{"formula": "ordered W0.5Mo0.5N", "sg": "P6_3/mmc", "case": "(0001)-plane biaxial strain: -1.6%", "xc": "PBEsol", "volume [Å³ per atom]": 9.7}
{"formula": "nevskite (BiSe)", "sg": "P-3m1", "case": "-1.6% biaxial strain in the (0001) plane", "experiment": "unstrained BiSe (Fm-3m): volume = 26.87 Å³/atom (diffraction)", "xc": "SevenNet-l3i5+D3(BJ) (machine-learned potential)", "volume [Å³ per atom]": 28.9}
{"formula": "MgNb2O9PbSr2", "sg": "P-3m1", "xc": "PET-OMat-S (machine-learned potential)", "volume [Å³ per atom]": 13.4}
{"formula": "ordered In1.5Al0.5O3", "sg": "R3", "xc": "MACE-MPA-0+D3(BJ) (machine-learned potential)", "volume [Å³ per atom]": 11.7}
{"formula": "ordered Hf0.25Zr0.75O2", "sg": "P2", "xc": "PBEsol", "volume [Å³ per atom]": 12.2}
{"formula": "marcasite-type As2Co", "case": "-1% axial strain in the [100] direction", "experiment": "unstrained As2Co (P21/c): volume = 15.42 Å³/atom (diffraction)", "xc": "PET-OMAD-S (machine-learned potential)", "volume [Å³ per atom]": 15.1}
{"formula": "ordered Cd0.5Zn0.5Te", "sg": "R3m", "case": "(0001)-plane biaxial strain: -2.25%", "xc": "PBEsol", "volume [Å³ per atom]": 30.7}
{"formula": "AlAsBSb", "sg": "Cm", "xc": "PET-MAD-S 1.6 (machine-learned potential)", "volume [Å³ per atom]": 20.8}